Simulation summary

Task: estimate the PBE result for TaNbO5 (No. 6) (+1.5% strain along [001], no Poisson relaxation) (remark: doubtful).
Answer: harmonic average of the effective mass of holes over crystal directions 2.224 m₀

Task: estimate the PET-OMAD-S (machine-learned potential) result for InGa2N3 (Cmc21) (-1.5% uniaxial strain along [100]).
Answer: mean atomic volume 13 Å³ per atom

Task: estimate the PBEsol result for antifluorite Rb2S (No. 225) (at p = 1 GPa).
Answer: cell length a 7.550 Å, density 3.133 g/cm3, mean nearest-neighbour (NN) spacing 3.269 Å, shortest bond length from S to its first coordination sphere 3.269 Å, maximum first-shell bond length around sulfur 3.269 Å and volume change -4.939 %
In the lab, Rb2S (Fm-3m) at ambient pressure shows a = 7.65 Å. In the lab, Rb2S (cubic, Fm-3m) at ambient pressure shows a density of 2.91 g/cm³ (298 K).

Q: What does HSE06 give for GaScAl2O6 (No. 121)?
A: The calculated band-gap energy is 3.8 eV.

Q: What does PBEsol give for FeB (No. 62) (+1% equibiaxial strain in (010))?
A: The N(E) within ~0.2 eV of E_F is 0.785 states/eV per atom, the near-E_F spin polarization is -74.82 %, the maximum atom-resolved spin moment is 1.192 μ_B, the strain energy is 1.925 meV/atom and the half-trace of the in-plane stress tensor (compression negative) is 4.011 GPa.
Experimentally, unstrained FeB (Pnma) has an ordered moment of 1.1 μB (for Fe, 4 K, magnetisation).

Q: What does CHGNet 0.3.0 (machine-learned potential) give for Ba2LaAg5S6 (C2/m) (-1.2% biaxial strain in the (001) plane)?
A: The mean atomic volume is 24 Å³ per atom.
Experiment gives unstrained Ba2LaAg5S6 (C2/m) a volume of 23.47 Å³/atom (diffraction).

Task: estimate the PET-OMat-S+D3(BJ) (machine-learned potential) result for Li3GaN2 (No. 141).
Answer: mean atomic volume 11 Å³ per atom
When Li3GaN2 (Ia-3) is measured, the volume is 9.20 Å³/atom (diffraction).

Q: What does PBEsol give for HgSe2 (No. 205)?
A: The N(E) within ~0.4 eV of E_F is 0.237 states/eV per atom, the elastic stiffness c11 is 47.56 GPa, the elastic stiffness c12 is 55.41 GPa and the elastic stiffness c44 is 14.12 GPa.

Task: estimate the CHGNet 0.3.0 (machine-learned potential) result for cinnabar-type CdTe (No. 152) (ε_biax = +3% in the (10-10) plane, all other strains zero).
Answer: strain energy 16.43 meV/atom and half-trace of the in-plane stress tensor (compression negative) 2.483 GPa

Task: estimate the revTPSS result for VCr2 (No. 164).
Answer: calculated band-gap energy 0.0 eV

Task: estimate the vdW-DF-cx result for LaAuCdCu (No. 216) (at p = 4 GPa).
Answer: N(E) within ~0.2 eV of E_F 0.848 states/eV per atom and average Fermi velocity 4.659 10⁵ m/s

Task: estimate the LDA result for La2Zr2O7 (No. 227) (uniaxially strained by -0.8% along [001]) (remark: doubtful).
Answer: harmonic average of the effective mass of holes over crystal directions 0.817 m₀